With r2SCAN, we obtain for monoclinic LiAsTeSe (Cm) an average volume per atom of 24.8 A^3/atom.
Calculations on monoclinic NaLi₂AlH₆ (Pc) with r2SCAN yield an average volume per atom of 9.5 A^3/atom.
Calculations on cubic MnFe₄Ru₇Ga₄ (P-43m) with r2SCAN yield an average volume per atom of 13.3 A^3/atom.
With HSE06, we obtain for triclinic Cs₁₆Lu₅Al₁₁O₃₂ (P1) an average volume per atom of 19.0 A^3/atom.
Calculations on tetragonal TaFe₄Al₈ (I4/mmm) with r2SCAN yield an average volume per atom of 13.7 A^3/atom.
Calculations on ScPtCu (P-62m) with r2SCAN yield an average volume per atom of 16.6 A^3/atom.
With r2SCAN, we obtain for monoclinic TcO(SO₄)·H₂O (C2/m) an average volume per atom of 12.0 A^3/atom.
With HSEsol, we obtain for InSn2Cl5 (P21/c) an average volume per atom of 27.6 A^3/atom.
Calculations on monoclinic Na₂Cu₄S₃ (C2/m) with HSE06 yield an average volume per atom of 16.8 A^3/atom. In the lab, Na2Cu4S3 (C2/m) shows a volume of 16.50 Å³/atom (diffraction).
Calculations on orthorhombic RbW₂OF₅ (F222) with r2SCAN+rVV10 yield an average volume per atom of 14.4 A^3/atom.
With HSE06, we obtain for monoclinic ErAgW₂O₈ (C2/m) an average volume per atom of 12.6 A^3/atom. Measurements on it find a volume of 12.60 Å³/atom (diffraction).
With r2SCAN, we obtain for Mg2IrGa (F-43m) an average volume per atom of 15.6 A^3/atom.
Calculations on hexagonal LaBr₃ with r2SCAN+rVV10 yield an average volume per atom of 30.9 A^3/atom. Experiment gives it a volume of 30.98 Å³/atom (diffraction).
Calculations on BaMgAsF (P4/nmm) with HSE06 yield an average volume per atom of 23.3 A^3/atom.
Calculations on K2SnSeS (Pnma) with r2SCAN+rVV10 yield an average volume per atom of 32.2 A^3/atom.
With PBE, we obtain for monoclinic KNa₅O₃ (C2/m) an average volume per atom of 16.5 A^3/atom.
With r2SCAN, we obtain for triclinic Mn₅F₁₂ (P-1) an average volume per atom of 13.2 A^3/atom.
With r2SCAN, we obtain for HfPdP (Pnma) an average volume per atom of 15.6 A^3/atom.
Calculations on BaAcScHfO6 (R3) with HSE06 yield an average volume per atom of 14.2 A^3/atom.
Calculations on cubic Nd₃Mg (Pm-3m) with PBE yield an average volume per atom of 32.1 A^3/atom.
With rev-vdW-DF2, we obtain for monoclinic AgAuBr₄ (C2/c) an average volume per atom of 28.1 A^3/atom.
With PBE, we obtain for rhombohedral Zr₃Os₅Al (R-3m) an average volume per atom of 16.9 A^3/atom.
With r2SCANh, we obtain for trigonal CaZn₂As₂ (P-3m1) an average volume per atom of 20.8 A^3/atom. In the lab, it shows a volume of 21.03 Å³/atom (diffraction).
Calculations on tetragonal SmMo₂Si₂C (P4/mmm) with r2SCAN yield an average volume per atom of 15.8 A^3/atom.
Calculations on Ba2Rh3Pb (P63/mmc) with r2SCAN yield an average volume per atom of 22.7 A^3/atom.
Calculations on Cu3Si2Te2O13 (P2/m) with r2SCAN+D4 yield an average volume per atom of 16.5 A^3/atom.
With r2SCAN, we obtain for tetragonal CaCuN (P4₂/mmc) an average volume per atom of 15.1 A^3/atom.
With PBE, we obtain for tetragonal Zr₃N₄ (I4/mmm) an average volume per atom of 13.2 A^3/atom. When Zr3N4 (I-43d) is measured, the volume is 10.94 Å³/atom (diffraction).
With rev-vdW-DF2, we obtain for alpha-CsPbI3 (Pm-3m) an average volume per atom of 49.7 A^3/atom. In experiments on CsPbI3 (Pnma), the volume is 44.39 Å³/atom (293 K, diffraction).
Calculations on orthorhombic CdGaAlS₄ (P222) with HSEsol yield an average volume per atom of 22.0 A^3/atom.
Calculations on rhombohedral Au₂CdSn₇ (R3m) with PBEsol yield an average volume per atom of 29.3 A^3/atom.
Calculations on hexagonal LaPdZn (P-62m) with r2SCAN yield an average volume per atom of 21.8 A^3/atom.